{"compound": "AgFe2S3", "space_group": "Cmce", "method": "BEEF-vdW", "density of states within about 0.4 eV of the Fermi level [states/eV per atom]": 0.806}
{"compound": "Ruddlesden–Popper Sr3Ti2O7", "space_group": "I4/mmm", "method": "DD-r2SCANH", "theoretical widest gap near the Fermi level [eV]": 4.063, "theoretical gap between filled and empty levels [eV]": 4.063, "measured": "band gap 3.44 eV (powder, 295 K, diffuse reflectance)"}
{"compound": "cubic SrTiO3", "space_group": "Pm-3m", "system": "W substituting for Ti, 1 in 8", "method": "DD-r2SCANH", "theoretical widest gap near the Fermi level [eV]": 2.873, "theoretical gap between filled and empty levels [eV]": 0.000, "measured": "undoped SrTiO3 (Pm-3m): band gap 3.2 eV (powder, photoelectrochemical photocurrent spectrum)"}
{"compound": "beta-K2SO4-type barium orthosilicate", "system": "indium-for-silicon substitution, 1 in 4", "method": "HSE06", "theoretical widest gap near the Fermi level [eV]": 2.325, "theoretical gap between filled and empty levels [eV]": 1.287, "net spin moment of the cell [μB]": 1, "largest spin moment on one atom [μB]": 0.464}
{"compound": "Cu2LiP2Y(10-10) slab", "space_group": "P-3m1", "system": "13.6 Å film", "method": "r2SCAN", "surface energy [J/m²]": 1.60}
{"compound": "La6PtZn5", "space_group": "C2/m", "system": "neutral platinum-on-zinc antisite defect (next to 8 La), 36-atom cell", "method": "HSE06", "density of states within about 0.4 eV of the Fermi level [states/eV per atom]": 0.625}
{"compound": "MnNi2S6", "space_group": "C2/m", "method": "rVV10", "remark": "without LO-TO splitting", "highest zone-center phonon [cm⁻¹]": 343}
{"compound": "As7SbSc10Se2", "space_group": "Pm", "method": "PBEsol", "formation energy [eV per atom]": -1.45}